Simulation summary

- ZrHfN₂ (#123), +2% uniaxial strain along [100]: LAK density of states within about 0.2 eV of the Fermi level 0.312 states/eV per atom, mean Fermi velocity 10.04 10⁵ m/s, energy relative to the unstrained cell 4.935 meV/atom, uniaxial stress, positive in tension 6.566 GPa
- ZrSi5C3Ge3 (P3m1): DFT (PBE) density 4.041 g/cm³, mean distance to the nearest neighbour 2.078 Å, lattice constant a 3.527 Å, lattice constant c 18.52 Å, mean distance from the Zr site to its 3 nearest neighbours 2.169 Å
- V₃Hf₁₀Ge (#194): DFT (PBE) volume 20 Å³/atom
- AlMn₂Nb (#225), spins ferromagnetic: WC magnetic moment 0.5 μB/atom
- TiRuFe2O6 (R3): PET-OMat-S (machine-learned potential) volume 11 Å³/atom
- Cu₃LiSi₂ (#164): PET-MAD-S 1.6 (machine-learned potential) volume 14 Å³/atom
- Ti5CN4 (I4/m): r2SCAN meta-GGA formation energy -1.8 eV/atom
- NbTa (#65): DFT (PBE) density of states within about 0.2 eV of the Fermi level 1.424 states/eV per atom, mean Fermi velocity 5.282 10⁵ m/s
- V2W2CN3 (Pmm2): MACE-MPA-0 (machine-learned potential) (remark: without LO-TO splitting) highest zone-center phonon 582 cm-1
- Si₂N₂O (#36), +3.6% biaxial strain in the (010) plane: DFT (PBEsol) lattice constant a 9.252 Å, lattice constant b 5.419 Å, lattice constant c 5.043 Å, density 2.632 g/cm³, mean distance to the nearest neighbour 1.693 Å, shortest distance from O to its first shell of neighbours 1.655 Å [measured: Si2N2O (Cmc21): a = 8.891, b = 5.478, c = 4.83 Å (diffraction, on the paper's own axes); unstrained Si2N2O (orthorhombic, Cmc21): density 2.81 g/cm³ (theoretical (full) density)]
- PbSnSeTe (#160): rVV10 volume 32 Å³/atom
- InScAl2Se6 (Cm): HSEsol calculated band gap 1.7 eV
- Cu3Au-type Ni₃Pt: CHGNet 0.3.0 (machine-learned potential) lowest optical phonon at the zone centre (negative if imaginary) 98.72 cm⁻¹
- GeSi₃ (#156), +2.4% biaxial strain in the (0001) plane, other dimensions held: DFT (PBEsol) (remark: without LO-TO splitting) highest zone-center phonon 462 cm-1 [measured: Si0.75Ge0.25 (diamond-type random alloy, Fd-3m): highest zone-centre phonon 502 cm⁻¹ (film, 300 K, Raman scattering)]
- ZrCaO₂I₂ (#99): GW (G0W0 from PBE) calculated band gap 2.4 eV
- Al3P2N (Cmc21): DFT (PBEsol) formation energy -0.8 eV/atom
- ZnMgO₂ (#115), +2.4% biaxial strain in the (100) plane, other dimensions held: rigid-ion Morse (force field) (remark: without LO-TO splitting) highest zone-center phonon 566 cm-1
- FeAgRbO₂ (#66): PBE+U formation energy -1.1 eV/atom
- Y2Sc2GaN5 (R3m): MACE-MPA-0 (machine-learned potential) formation energy -1.4 eV/atom
- Ga3TeSe2 (Cm), -2.4% biaxial strain in the (001) plane: PBE+D3(BJ) lattice constant a 15.89 Å, lattice constant b 3.795 Å, lattice constant c 12.10 Å, density 5.410 g/cm³, mean distance to the nearest neighbour 2.477 Å, shortest distance from Ga to its first shell of neighbours 2.421 Å
- Hg₂B₂O₅ (#2): DFT (PBE) (remark: doubtful) hole mass (harmonic mean over directions) 3.424 m_e
- AuAgTe (#63): DFT (PBEsol) bulk modulus 42 GPa
- 1T-HfS₂ (#164), -2% biaxial strain in the (0001) plane: PBE+D3(BJ) strain normal to the (0001) plane 0.728 %
- Sr₂OBr₂ (#65), on the lattice of Sr2OCl2: HSE06@PBE calculated smallest direct gap 4.890 eV
- ilmenite-type SnMgO₃ (#148): HSEsol calculated smallest direct gap 4.556 eV
- Pd₂₀Gd₃As₆ (#225): PBE+U formation energy -0.6 eV/atom
- Zn₂CdSSe₂ (#8), +1% uniaxial strain along [100]: DFT (PBE) lattice constant a 13.70 Å, lattice constant b 4.060 Å, lattice constant c 5.782 Å, density 4.943 g/cm³, mean distance to the nearest neighbour 2.446 Å, shortest distance from Cd to its first shell of neighbours 2.570 Å
- Ba2TiSnO6 (Amm2), +1.6% uniaxial strain along [100]: DFT (PBEsol) energy relative to the unstrained cell 2.276 meV/atom, uniaxial stress, positive in tension 3.516 GPa
- Ir6TaGeSi (P-6): MACE-MPA-0 (machine-learned potential) volume 14 Å³/atom
- InGaAl2P4 (P-42m), -3.6% uniaxial strain along [001]: DFT (PBE) mean transverse strain 1.210 %
- GaIn₃CoLa (#63): DFT (PBE) lattice constant a 4.441 Å, lattice constant b 16.90 Å, lattice constant c 7.186 Å
- FeZrRbAs₂ (#119), spins alternating (001) planes: DFT (PBEsol) density of states within about 0.4 eV of the Fermi level 0.542 states/eV per atom, largest spin moment on one atom 2.709 μB, energy relative to the ferromagnetic start -4.30 meV per Fe atom